Simulation summary

Within r2SCAN meta-GGA, Nb8RhSi2Sb4 [I-42m] is found to have a mean Bader charge (Nb) of 0.76 e, a mean Bader charge (Rh) of -0.65 e, a mean Bader charge (Si) of -1.11 e and a mean Bader charge (Sb) of -0.80 e. Tl4SnSe3 [I4/mcm, #140] was studied in r2SCAN+rVV10 (remark: metallic, and in good metals electrons carry most of the heat), where its bulk over shear modulus equals 2.14, its longitudinal sound speed equals 2.71 km/s, its transverse sound speed equals 1.45 km/s, its mean sound speed equals 1.62 km/s, its Debye temperature equals 159 K and its minimum lattice thermal conductivity equals 0.34 W/(m K). Within r2SCAN meta-GGA, Mg3CuSi2 [Pnma, #62] is found to have a plasma frequency of 3.51 eV, a rms Fermi velocity of 4.95 ×10⁵ m/s, a resistivity times mean free path of 20.8 ×10⁻¹⁶ Ω m², a lowest plasma frequency of 2.87 eV, a highest plasma frequency of 4.36 eV and a resistivity times mean free path along best axis of 15.1 ×10⁻¹⁶ Ω m². Within r2SCAN+rVV10, InIBr [C2] is found to have a mean electron mass of 2.60 m_e. Within r2SCAN meta-GGA, Dy3(SeO3)4F [P6_3mc, #186] is found to have a volume of 15.7 Å³/atom. When it is measured, the volume is 15.95 Å³/atom (diffraction). Within r2SCAN meta-GGA, Li2PuN2 [P-3m1, #164] is found to have an absorption of a small sphere in water (400 to 700 nm) of 8.8 μm²/μm³ and an absorption of a small sphere in water (700 to 1350 nm) of 6.2 μm²/μm³. Within r2SCAN+rVV10, Ba3InAs3 [Cmce] is found to have an energy above hull of 22 meV/atom, a cohesive energy of 3.86 eV/atom and a density of 5.21 g/cm³. TiPd7Cu4 [P-3m1] was studied in r2SCAN meta-GGA, where its resistivity times mean free path along worst axis equals 20.8 ×10⁻¹⁶ Ω m².